Simulation summary

At the r2SCAN level, Al5 Si1 Te4 [I4/m] (cell parameters taken from Sc5SiTe4) shows a DOS near EF (about ±0.2 eV) of 0.283 states/eV per atom.
According to MS-B86bl, Ga2 Y3 Zn1 [P4/mmm] has a DOS near EF (about ±0.4 eV) of 0.562 states/eV per atom.
At the r2SCAN+D4 level, Ag2CdSiSTe3 [Cm] (remark: doubtful: it includes the strain energy of another functional's geometry) shows an E_form of -0.3 eV/atom.
According to PBEsol, Ir5 Nb2 Ta2 [Immm] has a DOS near EF (about ±0.2 eV) of 0.621 states/eV per atom, a G_VRH of 113.2 GPa, an E_VRH of 300.5 GPa, a ν (Hill average) of 0.328, a polycrystalline P-wave velocity of 4.974 km s⁻¹ and a speed of sound (shear waves, polycrystal) of 2.516 km s⁻¹.
According to rSCAN, WZrSe4 [Cmm2] (remark: doubtful: it includes the strain energy of another functional's geometry) has an E_form of -0.9 eV/atom.
According to LDA, CdRhCo2C [P4/mmm] (remark: doubtful: it includes the strain energy of another functional's geometry) has an E_form of 0.0 eV/atom.
According to PBEsol, Cd2InTaO6 [R3] has an E_form of -1.9 eV/atom.
According to SCAN, gamma′-NbCo3 (uniaxially strained by +1.6% along [001], zero transverse strain) has a DOS near EF (about ±0.2 eV) of 0.712 states/eV per atom and an average Fermi velocity of 2.976 10⁵ m/s.
According to PET-OMat-S (machine-learned potential), Mn5 Ta4 Ti1 [P4/mmm] (remark: without LO-TO splitting) has an ω_max(Γ) of 317 cm⁻¹.
At the r2SCAN+D3(BJ) level, Br3 Ge1 H4 N1 [R3] (cell parameters taken from H4GeNCl3) shows a median optical transition energy E_med of 5.177 eV.
At the PBEsol+DMFT level, B1 Pd3 Sm1 [Pm-3m] shows a largest screened d-shell local moment in the paramagnetic phase of 0.018 μ_B, a largest instantaneous d-electron local moment of 0.791 μ_B and a quasiparticle mass enhancement 1/Z of 1.023.
At the LDA level, Br6 Ni2 Pb1 [P-31m] shows a cell volume per atom of 25 Å³ per atom.
According to MACE-MPA-0 (machine-learned potential), Ta4CoCu3Al4 [Amm2] has an E_form of -0.3 eV/atom.
At the HSE06 level, trirutile NiTa2O6 shows a net spin moment of 0.2 μB per atom.
At the PBEsol level, Nb2 Pd1 Se4 [C2/m] shows a bulk modulus B of 97 GPa.
At the v2-sregTM level, Eu1 F1 Sb1 Zn1 [P4/nmm] (+2.25% shear, axes [001] and [100]) shows a DOS near EF (about ±0.2 eV) of 2.127 states/eV per atom, a spin polarization ratio near the Fermi energy of 98.79 % and a maximum site-projected spin moment of 6.554 μ_B.
At the PBEsol level, C1 Cu4 S1 Sr1 [P-6m2] shows an E_form of 0.5 eV/atom.
Experiment gives C1 Nb1 (Fm-3m) a bulk modulus of 300 GPa (room-temperature experiment of Brown et al. 1966). At the r2SCAN level, C1 Nb1 [P-6m2] shows a bulk modulus B of 279 GPa.
At the RPA@r2SCAN level, P1 Ta1 [Cmcm] shows an E_form of -0.6 eV/atom.
According to GFN1-xTB (tight binding), Mo3SSe5 [Cm] (+0.75% biaxial strain in the (001) plane) (remark: doubtful) has an average electron effective mass of 0.83 m0.
According to PBEsol, Au6 Ge5 In2 Sn3 Sr4 [Fmm2] has a cell volume per atom of 23 Å³ per atom.
At the PBEsol+D3(BJ) level, N [C2/m] (at 1 GPa) shows an average electron effective mass of 1.95 m0.
At the SevenNet-l3i5 (machine-learned potential) level, Cd2 Cs2 Cu2 S1 Se3 [Cm] (+0.75% uniaxial strain parallel to [100]) shows a cell volume per atom of 31 Å³ per atom.
According to AM05, TiPdNi4 [F-43m] (+2.4% uniaxial strain along [001]) has a DOS near EF (about ±0.2 eV) of 1.081 states/eV per atom.